[LDA] trigonal ZrSiC2 (space group P3m1) (remark: doubtful: it includes the strain energy of another functional's geometry): ΔE_f = 0.0 eV per atom
[SevenNet-0 (machine-learned potential)] ScPb2BiO6 (space group Imm2): ΔE_f = -1.6 eV per atom
[PBEsol] IrNi3Si2 (space group P-3m1) (remark: doubtful: it includes the strain energy of another functional's geometry): ΔE_f = -0.6 eV per atom
[r²SCAN+D3(BJ)] rhombohedral antimony selenide (space group R-3m): ΔE_f = -0.3 eV per atom [measured: Sb2Se3 (Pnma): formation enthalpy -128 kJ/mol, or -0.265 eV per atom (at 298.15 K, by direct synthesis calorimetry)]
[PET-MAD-S 1.6 (machine-learned potential)] orthorhombic SnGe2S3 (space group Immm): ΔE_f = -0.2 eV per atom
[LAK] hexagonal Co4NbTa (space group P-6m2), moments aligned ferromagnetically (remark: doubtful: it includes the strain energy of another functional's geometry): ΔE_f = -0.1 eV per atom
[PET-OMat-S (machine-learned potential)] orthorhombic Sn2Ni2CuAu3 (space group Amm2): ΔE_f = 0.0 eV per atom
[PBEsol] trigonal WTa4CN4 (space group P3m1): ΔE_f = -1.0 eV per atom
[PBE] monoclinic BiP4TaO10 (space group Pc): ΔE_f = -1.7 eV per atom
[PET-OMat-S (machine-learned potential)] hexagonal Mo5W2N7 (space group P-6m2): ΔE_f = -0.4 eV per atom
[PBE] tetragonal Mn2Cu2AsSb (space group P4mm) (remark: doubtful: it includes the strain energy of another functional's geometry): ΔE_f = 0.1 eV per atom
[r²SCAN+D3(BJ)] tetragonal In2SbBi (space group P4mm) (remark: doubtful: it includes the strain energy of another functional's geometry): ΔE_f = 0.0 eV per atom